Calculations on Zr<sub>3</sub>P (space group No. 62) with DFT (r2SCAN) yield a mean atomic volume of 19.9 Å³ per atom.
Calculations on Ta7C3 (space group P-3) with DFT (r2SCAN) yield a mean atomic volume of 14.4 Å³ per atom.
Calculations on Zr<sub>6</sub>Ge<sub>2</sub>B (space group No. 189) with DFT (PBEsol) yield a mean atomic volume of 18.5 Å³ per atom.
With DFT (r2SCAN), we obtain for SrCuAlSi<sub>2</sub>S<sub>7</sub> (space group No. 144) a mean atomic volume of 21.9 Å³ per atom.
As measured, YCo2B2 (I4/mmm) has a volume of 11.84 Å³/atom (diffraction). With DFT (r2SCAN), we obtain for YCo<sub>2</sub>B<sub>2</sub> (space group No. 139) a mean atomic volume of 11.8 Å³ per atom.
When NaSi2N3 (Cmc21) is measured, the volume is 10.59 Å³/atom (293 K, diffraction). Calculations on NaSi<sub>2</sub>N<sub>3</sub> (space group No. 144) with HSEsol yield a mean atomic volume of 10.3 Å³ per atom.
Calculations on YMgPt (space group P-62m) with DFT (r2SCAN) yield a mean atomic volume of 21.2 Å³ per atom.
With DFT (r2SCAN), we obtain for Ba<sub>4</sub>PbTi<sub>2</sub>SnO<sub>12</sub> (space group No. 123) a mean atomic volume of 13.8 Å³ per atom.
With DFT (r2SCAN), we obtain for W<sub>2</sub>Ni<sub>3</sub>P (space group No. 194) a mean atomic volume of 11.8 Å³ per atom.
With r2SCAN+rVV10, we obtain for Sr2Cd2SbAsF2 (space group Pmma) a mean atomic volume of 22.1 Å³ per atom.
Experiment gives TiC (Fm-3m) a volume of 10.13 Å³/atom (diffraction). With DFT (r2SCAN), we obtain for rock-salt TiC (space group No. 225) a mean atomic volume of 10.1 Å³ per atom.
Calculations on PbHg<sub>3</sub>CdZn<sub>4</sub>Sn<sub>3</sub>O<sub>16</sub> (space group No. 1) (non-spin-polarized) with DFT (r2SCAN) yield a mean atomic volume of 13.2 Å³ per atom.
With DFT (r2SCAN), we obtain for V<sub>2</sub>WC<sub>3</sub> (space group No. 194) a mean atomic volume of 9.4 Å³ per atom.
With DFT (r2SCAN), we obtain for Li<sub>2</sub>HfO<sub>3</sub> (space group No. 15) a mean atomic volume of 9.9 Å³ per atom.
With r2SCAN+rVV10, we obtain for Mg<sub>3</sub>Al<sub>2</sub>SnTe<sub>8</sub> (space group No. 81) a mean atomic volume of 33.3 Å³ per atom.
Calculations on BeGa2SiAs4 (space group I-4) with DFT (r2SCAN) yield a mean atomic volume of 20.7 Å³ per atom.